Simulation summary

Compound & Space group & System & Method & VBM depth below vacuum [eV] & expt. \\
\hline
Ge$_{2}$SSe & P2$_{1}$/m, #11 & ultrathin sheet, 1-layer & vdW-DF-cx & 4.69 & Ge2SSe (alloy, Pnma): ionisation energy = 5.6 eV (XPS) \\
Cd3MgZn2O6 & P31m & (10-10) surface, 15.2 Å film & HSE06@PBE & 6.89 & - \\
(111) cubic CeO$_{2}$ surface & - & t$_{film}$ = 12.5 Å & DFT (PBE) & 6.26 & CeO2 (Fm-3m): ionisation energy = 7.7 eV (film, (111) face, photoelectron spectroscopy) \\
(010) HfSiO$_{4}$ surface & Cmmm, #65 & t$_{film}$ = 13.1 Å & DFT (PBEsol) & 7.23 & - \\